Computed values

At the r2SCAN+rVV10 level, HfHgN2 (No. 166) shows a volume of 14.8 Å³/atom.
According to HSEsol, MgS2 (No. 58) has a volume of 18.9 Å³/atom.
At the r2SCAN+rVV10 level, Bi2I2Pt (No. 87) shows a density of 7.56 g/cm³, an energy above competing phases of 275 meV/atom, a cohesive energy of 2.95 eV/atom and a states at Fermi level of 0.26 per eV per atom.
According to DFT-r2SCAN, hercynite (ferrous aluminate) has a magnetic moment of 0.00 μB/atom.
According to DFT-PBE, Bi2ClHoO4 (No. 123) has a volume of 17.1 Å³/atom. Measurements on Bi2ClHoO4 (P4/mmm) find a volume of 16.46 Å³/atom (diffraction).
At the r2SCAN+U level, FeNbO8V2 (No. 3) shows a calculated least direct gap of 0.70 eV.
At the DFT-r2SCAN level, K2Mo3Se3 (No. 187) shows a formation energy of -0.79 eV/atom.
At the DFT-r2SCAN level, FeGeO3 (P-1) shows a density of 5.86 g/cm³, an energy above competing phases of 72 meV/atom and a cohesive energy of 5.02 eV/atom.
According to DFT-r2SCAN, CoFeMnPt (No. 216) has a magnetic moment of 2.42 μB/atom.
At the DFT-HSE06 level, As2SrZn2 (No. 139) shows a calculated least direct gap of 1.18 eV.
According to DFT-HSE06, CsSn (No. 137) has a calculated band gap of 1.58 eV.
At the DFT-r2SCAN level, AgIn3Pt2Y3 (No. 189) shows a shear modulus of 44 GPa and a Young's modulus of 115 GPa.